With DFT-LDA, we obtain for Ir$_5$Ta (Cmmm) an electronic density of states near the Fermi level (within about 0.2 eV) of 0.616 states/eV per atom.
With r²SCAN, we obtain for Fe$_4$ZrMg (F$\bar{4}$3m) an electronic density of states near the Fermi level (within about 0.2 eV) of 0.929 states/eV per atom, a near-E$_F$ spin polarization of -65.34 % and a maximum local spin moment of 2.482 μB.
Calculations on Co$_2$Si (Fm$\bar{3}$m) (-2% isotropic strain within the (001) plane) with DFT-LDA yield an electronic density of states near the Fermi level (within about 0.2 eV) of 1.446 states/eV per atom, a Fermi-surface average of v$_F$ of 3.021 10⁵ m/s, a near-E$_F$ spin polarization of -18.24 %, a maximum local spin moment of 0.150 μB, an energy difference ΔE with respect to the unstrained lattice of 9.089 meV per atom and an average in-plane stress (tensile positive) of -6.366 GPa.
When unstrained Na (Im-3m) is measured, the plasma energy is 5.91 eV (from optical plasma edge, core polarisation neglected) and the plasma energy is 5.7 eV (Drude fit to optical data). When unstrained Na (bcc, Im-3m) is measured, the plasma energy is 5.71 eV (optical). Calculations on Na (Im$\bar{3}$m) (-2.25% biaxial strain in (111), no Poisson relaxation) with r²SCAN yield an electronic density of states near the Fermi level (within about 0.2 eV) of 0.432 states/eV per atom, a Fermi-surface average of v$_F$ of 11.30 10⁵ m/s, a direction-averaged Drude plasma frequency of 6.234 eV, a ħω_p,ab of 6.237 eV, a c-axis Drude plasma frequency of 6.229 eV and a directionally averaged resistivity–mean free path product of 13.88 10⁻¹⁶ Ω m².